Calculated properties

Crystal & Space group & Case & Method & Mean atomic volume [Å³/atom] & measured \\
\hline
monazite neodymium phosphate & - & - & r2SCAN & 12 & volume 12.14 Å³/atom (diffraction) \\
triclinic Zr$_{4}$Pt$_{4}$Ga$_{2}$SbHTe & P1 & treated as non-magnetic & r2SCAN & 19 & - \\
γ-aluminum oxyhydroxide & Cmc2$_{1}$ & - & r²SCAN+rVV10 & 8 & volume 8.16 Å³/atom (diffraction) \\
tetragonal PrRh2P2 (praseodymium rhodium phosphide) & P4/nmm, tetragonal & - & r2SCAN & 17 & - \\
rhombohedral Ba$_{2}$PCl & R$\bar{3}$m & - & r²SCAN+rVV10 & 35 & volume 35.15 Å³/atom (diffraction) \\
tetragonal LiCaH$_{3}$ & I4/mcm & - & r2SCAN & 10 & - \\
trigonal Cu$_{2}$Te$_{5}$I$_{2}$ & P$\bar{3}$m1 & - & r²SCAN+rVV10 & 32 & - \\
cubic Pt$_{3}$Si & Pm$\bar{3}$m & - & PBE & 15 & - \\
hexagonal Ta$_{2}$MoB$_{6}$ & P6/mmm & - & r2SCAN & 9 & - \\
K4FeCrO8 & P21/m & - & r2SCAN & 16 & - \\
CdThV2O8 & I-4m2 & - & r²SCAN+rVV10 & 14 & - \\
KVO3·H2O & P21 & - & r2SCAN & 13 & - \\
orthorhombic LuFe$_{2}$SiC & Cmcm & - & r2SCAN & 13 & - \\
K2NiF4-type Ba2RuO4 & I4/mmm & - & r²SCAN+rVV10 & 15 & - \\
orthorhombic DyRe$_{2}$SiC & Cmcm & - & r2SCAN & 15 & - \\
LiAlO2 & I41/amd & - & r2SCAN & 8 & LiAlO2 (P41212): volume 10.52 Å³/atom (diffraction) \\